crystal, symmetry, case, method, average volume per atom [Å³/atom], experiment
monoclinic HfO₂, -, at 7.5 GPa, PET-MAD-S 1.6 (machine-learned potential), 11.1, HfO2 (P21/c) at ambient pressure: volume = 11.53 Å³/atom (diffraction)
fluorite-type PtSn₂, Fm-3m, -, MS2, 22.1, volume = 22.25 Å³/atom (diffraction)
HfNbN2, P-6m2, -, MACE-MPA-0 (machine-learned potential), 13.0, -
AlB2As3, P-3m1, at 0.5 GPa, PET-OMAD-S+D3(BJ) (machine-learned potential), 15.5, -
monoclinic WSnS₃Te, P2₁/m, -, r2SCAN+rVV10, 23.3, -
Si5GeSb8, Cc, -, PET-MAD-S 1.6 (machine-learned potential), 30.2, -
monoclinic Ge₄TiSnO₈, P2/m, -, PBE, 15.0, -
monoclinic FeAsS, P2₁/c, -, PET-OMat-S (machine-learned potential), 14.5, volume = 14.62 Å³/atom (diffraction)
triclinic ordered Na₀.₅Li₀.₅V₂O₄, P-1, -, PBE+U, 11.4, -
orthorhombic ordered W₀.₇₅Mo₀.₂₅SSe, Pmm2, at 0.5 GPa, rev-vdW-DF2, 19.0, -
beta-Si₃N₄, P6₃/m, started as P63/m, PBEsol, 10.5, "volume = 10.39 Å³/atom (150 K, diffraction)"
rhombohedral SbBN₂, R3m, -0.8% biaxial strain in the (0001) plane, PBEsol, 10.4, -